Calculated properties

Crystal, Symmetry, System, Functional, Remark, Result, measured
InScMn2O6, P-3m1, -3.6% biaxial strain in the (0001) plane, DFT (LDA), -, maximum local spin moment 3.479 μB, -
Cu, -, -, DFT (PBEsol), -, computed electronic band gap 0.0 eV, "band gap = 0 eV (a metal, no gap)"
tetragonal KLi2AuO2, "I4mm, tetragonal", -, DFT (PBE), -, C33 119.7 GPa; C44 16.48 GPa, -
orthorhombic Ta3VC4, "Cmmm, orthorhombic", -, DFT (PBEsol), -, volume per atom 11 Å³ per atom, -
hexagonal close-packed Lu, -, (0001)-plane biaxial strain: +2%, PET-OMAD-S (machine-learned potential), -, volume per atom 28 Å³ per atom, unstrained Lu (P63/mmc): volume = 29.50 Å³/atom (diffraction)
monoclinic ordered Ge0.5Si0.5O2, "P21, monoclinic", (001)-plane biaxial strain: -1.5%, PET-OMat-S (machine-learned potential), -, frequency of the lowest Γ-point optical mode (negative values denote imaginary frequencies) 77.34 cm⁻¹, -
CuAu-ordered GaAs0.5P0.5, -, (001)-plane biaxial strain: -3%, GFN1-xTB (tight binding), -, volume per atom 22 Å³ per atom, -
NaCl-type InAs, -, -, GFN1-xTB (tight binding), -, volume per atom 20 Å³ per atom, InAs (F-43m): volume = 27.79 Å³/atom (diffraction)
cubic spinel CdIn2O4, -, "under biaxial strain of +2.4% in the (001) plane, other dimensions fixed", SevenNet-l3i5 (machine-learned potential), -, total energy per atom referenced to zero strain 13.96 meV per atom; mean in-plane normal stress in the tension-positive convention 6.087 GPa, -
monoclinic Ag2GeS3, "Cc, monoclinic", -, SevenNet-0 (machine-learned potential), -, K0 43 GPa, -
HfZr3O8, Pmm2, +1.6% biaxial strain in the (100) plane, PET-MAD-S 1.6+D3(BJ) (machine-learned potential), without LO-TO splitting, ω_max(Γ) 694 cm⁻¹, -
CsSn2AsBr2, P-6m2, -, SevenNet-l3i5 (machine-learned potential), without LO-TO splitting, ω_max(Γ) 129 cm⁻¹, -
rhombohedral CuSnF6, "R-3, rhombohedral", -1% uniaxial deformation along [0001], DFT (PBEsol), -, net spin moment 0.1 μB per atom, -
monoclinic ordered GeS0.2Te0.8, "Cm, monoclinic", (001)-plane biaxial strain: +1.2%, PET-OMAD-S (machine-learned potential), -, volume per atom 25 Å³ per atom, -
CuInO2, P63/mmc, on the lattice of CuGaO2, HSEsol, -, computed direct band gap 3.388 eV, -
monoclinic ordered Ga0.5Al0.5N, "Cm, monoclinic", (001)-plane biaxial strain: +2%, DFT (PBE), -, maximum distance from Ga to its first-shell neighbors 2.007 angstrom; ε⊥ (normal to the (001) plane) -1.404 %, -